First-principles data

Q: What does MACE-MPA-0+D3(BJ) (machine-learned potential) give for monoclinic AsSe in P2$_1$/c (ε_[010] = -1%, uniaxial)?
A: The volume is 27.0 Å³/atom.
In the lab, unstrained AsSe (P21/c) shows a volume of 26.68 Å³/atom (diffraction).

Task: estimate the SevenNet-l3i5 (machine-learned potential) result for tetragonal MnTl$_2$SiTe$_4$ in I$\bar{4}$2m.
Answer: volume 32.5 Å³/atom

Task: estimate the hybrid DFT (HSE06) result for tetragonal MgCaRb$_2$Sb$_2$ in P$\bar{4}$m2.
Answer: volume 37.5 Å³/atom

Task: estimate the DFT (r2SCAN) result for orthorhombic In$_2$NaI$_3$ in Immm.
Answer: volume 39.8 Å³/atom